First-principles data

With r2SCAN, we obtain for hexagonal CuSn (space group P6/mmm) (remark: without LO-TO splitting) a maximum zone-center phonon frequency (no LO-TO splitting) of 193 cm⁻¹.

With r2SCAN+rVV10, we obtain for tetragonal V2Se (space group P4/nmm) (at the lattice parameters of V2Te) an electronic density of states near the Fermi level (within about 0.2 eV) of 0.839 states/eV per atom.

With LDA, we obtain for tetragonal MgIn2GeN4 (space group I-42m) (remark: doubtful: it includes the strain energy of another functional's geometry) a ΔEf of -0.49 eV per atom.

With PBEsol, we obtain for rhombohedral BaRuF6 (space group R-3m) a B0 of 55 GPa.

With PBEsol, we obtain for orthorhombic Cd2SO (space group Pmc2_1) a highest Gamma-point phonon wavenumber of the calculated cell of 427.7 cm⁻¹ and a formation energy referenced to the P63mc phases of CdS and CdO of 29.49 meV/atom.

Calculations on Ga3P2As (space group Pmn21) with PBEsol yield a shear modulus (VRH average) of 49.75 GPa, an E_VRH of 123.5 GPa, a Poisson's ratio νH in the Hill approximation of 0.241, a Vickers hardness predicted by an empirical model of 7.513 GPa and a longitudinal wave velocity of the polycrystalline aggregate of 5.644 km/s.

Calculations on monoclinic CsBiN (space group C2/m) with r2SCAN yield an electronic density of states near the Fermi level (within about 0.4 eV) of 0.614 states/eV per atom.

Calculations on tetragonal K3AuI2 (space group I4/mmm) with r2SCAN+D3(BJ) yield a hole effective mass mh* harmonically averaged over directions of 8.321 m_0.

Calculations on TaVMn4Ga2 (space group I4/mmm) with PBEsol (remark: doubtful) yield a magnetization M of 0.52 μ_B/atom.

With HSE06, we obtain for orthorhombic Rb4Li2BiSb (space group Amm2) (+3% strain applied along the [001] axis) a unit-cell edge length a of 6.474 Å, a unit-cell edge length b of 11.16 Å, a lattice constant c of 9.119 Å, a D_calc of 3.462 g/cm^3, an avg. NN distance rNN of 3.239 Å and a minimum distance from Sb to its nearest neighbors of 2.703 Å.

With PBEsol, we obtain for BaLaCu2Bi2 (space group P-3m1) a c33 of 68.52 GPa, a c44 of 33.15 GPa, a Poisson's ratio νH in the Hill approximation of 0.266, a longitudinal wave velocity of the polycrystalline aggregate of 3.405 km/s, a shear sound speed (polycrystalline) of 1.922 km/s and a Debye temperature ΘD from the average sound velocity of 211.2 K.

With HSE06+D3(BJ), we obtain for tungstenite (tungsten disulphide) (space group P6_3/mmc) (pressure: 4 GPa) a calculated minimum direct band gap of 2.330 eV. Measurements on WS2 (P63/mmc) at ambient pressure find a smallest direct gap of 1.97 eV (spectroscopic ellipsometry).

Calculations on trigonal Sn2Sb2STe4 (space group P-3m1) with LAK yield a hole effective mass mh* harmonically averaged over directions of 0.073 m_0.

With MACE-MPA-0 (machine-learned potential), we obtain for orthorhombic Sr2AuSi (space group Amm2) (remark: without LO-TO splitting) a maximum zone-center phonon frequency (no LO-TO splitting) of 224 cm⁻¹.

Calculations on rhombohedral TiV2MoO6 (space group R3) ((11-20) biaxial strain, ε = +2.4%) with r2SCAN+rVV10 (remark: doubtful) yield a maximum spin magnetic moment on a single atom of 1.725 μB.

Calculations on rhombohedral Y2InO (space group R-3m) with PBEsol yield a lowest zone-center optical phonon frequency (negative if imaginary) of 87.76 cm⁻¹, a ρph(300 K) in the ab plane of 18.79 μΩ-cm, a phonon-limited resistivity along the c axis at 300 K of 56.84 μΩ-cm, an electron-phonon coupling strength λ of 0.311 and a conduction-electron mean free path at 300 K of 8.904 nm.